First-principles data

orthorhombic scandium orthoniobate [#65], +6.75% shear strain between [001] and [100] | r2SCAN | average electron effective mass 0.87 m0
cubic NbNiSi [#216] | LDA | frequency of the lowest Γ-point optical mode (negative values denote imaginary frequencies) 266.2 1/cm
WMoN2 [P-3m1], -0.5% biaxial strain in the (0001) plane | PBE | (0001) out-of-plane strain 0.315 %
wurtzite GaAs [P63mc] | PET-OMAD-S (machine-learned potential) | elastic constant C44 30.45 GPa | ν_VRH 0.262 | empirical Vickers hardness estimate 5.545 GPa | polycrystalline longitudinal elastic wave velocity v_l 4.643 km s⁻¹ | polycrystalline transverse sound velocity 2.636 km s⁻¹ | Debye temperature Θ_D from the average sound velocity 308.0 K; vs experiment: GaAs (F-43m): Poisson's ratio = 0.24, longitudinal speed of sound = 5.24 km/s, transverse speed of sound = 3.35 km/s (300 K), Debye temperature = 360 K (effective value at 300 K); GaAs (sphalerite, F-43m): Vickers hardness = 7.5 GPa (50 g load)
monoclinic Li4Mn5Ni3O16 [#8] | PBE+U | lattice parameter a 10.14 Å | b 5.751 Å | unit-cell parameter c 9.370 Å | conventional-cell β 92.10 deg
V4AlC3 MAX phase [P63/mmc] | PBE | formation enthalpy -0.58 eV atom⁻¹
trigonal ordered W0.5Mo0.5SSe [#156], +1% biaxial strain in the (0001) plane | GFN1-xTB (tight binding) | average volume per atom 18.4 Å^3/atom
cubic CrHf3N4 [#221] | MACE-MPA-0 (machine-learned potential) (remark: without LO-TO splitting) | maximum zone-center phonon frequency (no LO-TO splitting) 446 1/cm
SeI2 [P42/mnm] | PBE0 | theoretical electronic band gap 2.27 eV
trigonal ordered Mg0.5Zn0.5S0.75Se0.25 [#156], -1.6% biaxial strain in the (0001) plane | PBEsol | ε(0) 8.0
rhombohedral Au4BiIn [#146], +1.5% uniaxial strain along [0001] | LDA (remark: without LO-TO splitting) | maximum zone-center phonon frequency (no LO-TO splitting) 215 1/cm
hexagonal Ge3Ti5 [#193], +3% uniaxial strain along [0001] | SevenNet-0 (machine-learned potential) | average volume per atom 16.5 Å^3/atom; vs experiment: unstrained Ge3Ti5 (P63/mcm): volume = 16.06 Å³/atom (diffraction)
orthorhombic IrSi2Zr [#31] | PBE | formation enthalpy -0.72 eV atom⁻¹
orthorhombic ordered NaBiS1.5Se0.5 [#44], -3.6% uniaxial strain along [010] | PET-OMat-S (machine-learned potential) | average volume per atom 24.3 Å^3/atom
rhombohedral CdS3Sn [#160], +3% uniaxial strain along [1-100] | PBE+D3 | density of states within about 0.2 eV of the Fermi energy 0.218 states/eV per atom
rhombohedral ordered AlP0.5As0.5 [#160], on the lattice of Ga2PAs | GFN1-xTB (tight binding) | elastic constant C44 25.81 GPa | ν_VRH 0.237 | polycrystalline longitudinal elastic wave velocity v_l 5.447 km s⁻¹ | polycrystalline transverse sound velocity 3.199 km s⁻¹ | Debye temperature Θ_D from the average sound velocity 370.2 K
rhombohedral Mn2O15Rh3Sr6 [#155] | PBE+U | formation enthalpy -2.34 eV atom⁻¹
rhombohedral Ge2Si9Sn3 [#160] | PBE | formation enthalpy 0.13 eV atom⁻¹
8H-carborundum | PBEsol | hole eff. mass (directional harmonic avg.) 0.626 m0; vs experiment: SiC (phase not stated): hole mass = 1 m_e (mean value)
monoclinic HfSSe [#12], at 4.5 GPa | PET-MAD-S 1.6+D3(BJ) (machine-learned potential) | frequency of the lowest Γ-point optical mode (negative values denote imaginary frequencies) 58.44 1/cm
BaSrTi2O6 [Fm-3m], -0.5% uniaxial strain along [110] | rigid-ion Morse (force field) | average volume per atom 12.4 Å^3/atom
BeGeCTe [I212121], -2.4% uniaxial strain along [100], other dimensions held | r2SCAN | density of states within about 0.2 eV of the Fermi energy 0.104 states/eV per atom | strain energy 4.892 meV per atom | uniaxial tensile stress (negative in compression) -3.752 GPa
rock-salt LiCl [Fm-3m], at 3 GPa | r2SCAN | lattice parameter a 4.973 Å | mass per unit volume 2.289 g/cm3 | ⟨d_NN⟩ 2.487 Å | shortest bond length from Li to its first coordination sphere 2.487 Å | maximum first-shell bond length around lithium 2.487 Å | (V − V_0)/V_0 -6.793 %; vs experiment: LiCl (rock-salt, Fm-3m) at ambient pressure: a = 5.14 Å (323 K, salt in PDMS foam, dry N2, partly dehydrated, in situ XRD), density = 2.068 g/cm³ (298 K)
orthorhombic zirconium(IV) oxide [#29] | LDA | average volume per atom 11.0 Å^3/atom; vs experiment: volume = 11.28 Å³/atom (diffraction)